## MgZnSi2N4 (P3m1), 1 + 1 superlattice
PBEsol results
volume: 10.7 Å³ per atom

## monoclinic In3GaAs2P2 (#6), (2+2) SL
PBEsol results
volume: 25.4 Å³ per atom

## monoclinic Hf2S2TeSe (#10), (2+2) SL
r2SCAN+D3(BJ) results
volume: 25.6 Å³ per atom

## trigonal HfZrW2N4 (#164), (2+2) SL
SevenNet-0 (machine-learned potential) results
volume: 10.8 Å³ per atom

## hexagonal MoWRe6 (#187), (2+2) SL
PBEsol results
volume: 14.8 Å³ per atom

## tetragonal NbW2CrP2 (#99)
PET-OMat-S (machine-learned potential) results
volume: 14.5 Å³ per atom

## hexagonal zirconium(III) nitride (#194)
PBE results
volume: 12.1 Å³ per atom
experiment: ZrN (Fm-3m): volume = 11.99 Å³/atom (diffraction)

## trigonal Ba2Ag2BiAs (#164), (2+2) SL
PET-MAD-S 1.6 (machine-learned potential) results
volume: 30.6 Å³ per atom

## monoclinic SnGe3S2TeSe (#6), (1+1) SL
LDA results
volume: 22.4 Å³ per atom

## monoclinic Ni2GeSi (#11)
MACE-MPA-0 (machine-learned potential) results
volume: 12.9 Å³ per atom

## CaAl2Si2-type BaCd2As2
r2SCAN results
volume: 27.8 Å³ per atom

## tetragonal In2PAs (#115)
PBEsol+D3(BJ) results
volume: 26.5 Å³ per atom

## monoclinic PdNiSe4 (#10)
PBEsol results
volume: 18.2 Å³ per atom

## monoclinic CsLuSeS (#10), (1+1) SL
BLYP results
volume: 32.0 Å³ per atom

## monoclinic AlInGa2N2As2 (#7), (2+2) SL
PBE results
volume: 18.0 Å³ per atom

## tetragonal Cu3TeSe (#99), (1+1) SL
PBE results
volume: 18.3 Å³ per atom

## orthorhombic AgPt (#59), (2+2) SL
EAM (force field) results
remark: doubtful: it relaxed to a cell whose proportions differ from the given one's by over 8%
volume: 15.6 Å³ per atom

## tetragonal Ga4AsPSb2 (#115), (2+2) SL
PBE results
volume: 26.0 Å³ per atom

## tetragonal Ba2ZrTiO6 (#123), (2+2) SL
rigid-ion Morse (force field) results
volume: 13.9 Å³ per atom

## PbTiN2 (Ima2)
r2SCAN results
volume: 16.0 Å³ per atom

## orthorhombic SiGe (#51), (4+4) SL
GFN1-xTB (tight binding) results
volume: 23.0 Å³ per atom

## hexagonal TaCuS2 (#186)
MACE-MPA-0 (machine-learned potential) results
volume: 16.5 Å³ per atom

## MoB4 (Immm)
r2SCAN results
volume: 8.5 Å³ per atom

## orthorhombic Ag2CuIn (#25)
MACE-MPA-0 (machine-learned potential) results
volume: 17.7 Å³ per atom

## rhombohedral GaAlAsP (#160), (2+2) SL
GFN1-xTB (tight binding) results
volume: 22.4 Å³ per atom

## TiTaSi4 (F222)
PET-OMAD-S (machine-learned potential) results
volume: 14.1 Å³ per atom

## hexagonal NiPd (#187), (1+1) SL
PET-OMat-S (machine-learned potential) results
volume: 13.3 Å³ per atom

## hexagonal carborundum (#187)
LDA results
volume: 13.3 Å³ per atom
experiment: SiC (R3m): volume = 10.36 Å³/atom (diffraction)

## trigonal LuYO3 (#156)
MACE-MPA-0 (machine-learned potential) results
volume: 13.3 Å³ per atom

## trigonal Sn2Ge2S4Se3Te (#156), (4+4) SL
PBE+D3(BJ) results
volume: 22.7 Å³ per atom

## NbMoNi6 (P21/m), 2 + 2 superlattice
PBE results
volume: 12.1 Å³ per atom

## hexagonal HfTiC2 (#187)
MACE-MPA-0 (machine-learned potential) results
remark: doubtful: it relaxed to a cell whose proportions differ from the given one's by over 8%
volume: 11.5 Å³ per atom